{"compound": "SrRuPF", "space_group": "P4/nmm", "system": "(100)-oriented surface, 6.0 Å film", "method": "vdW-DF3-opt1", "theoretical electronic band gap [eV]": 0.00}
{"compound": "RuAl2", "space_group": "I4/mmm", "system": "(101)-oriented surface, 8.8 Å film", "method": "DFT (r2SCAN)", "theoretical electronic band gap [eV]": 0.00, "experimental value": "bulk RuAl2 (Fddd): band gap 0.3 eV (polycrystal, 95% dense, Arrhenius fit of resistivity above 500 K)"}
{"compound": "Mo3Cr", "space_group": "P4/mmm", "method": "hybrid DFT (HSE06)", "theoretical electronic band gap [eV]": 0.00}
{"compound": "TaRh2Al", "system": "(110) film, about 10 Å thick, with In for the outermost Al", "method": "hybrid DFT (HSE06)", "theoretical electronic band gap [eV]": 0.00}
{"compound": "CoNi", "space_group": "P-3m1", "system": "(10-11)-oriented surface, 4.1 Å film", "method": "DFT (r2SCAN)", "theoretical electronic band gap [eV]": 0.00}
{"compound": "Mo2Ru5Cu", "space_group": "Amm2", "method": "hybrid DFT (HSE06)", "theoretical electronic band gap [eV]": 0.00}
{"compound": "HfAg4Zn5", "space_group": "P4/mmm", "system": "(110)-oriented surface, 8.7 Å film", "method": "DFT (r2SCAN)", "theoretical electronic band gap [eV]": 0.00}
{"compound": "In2GaAsSb2", "space_group": "I-4m2", "method": "hybrid DFT (HSE06)", "theoretical electronic band gap [eV]": 0.20}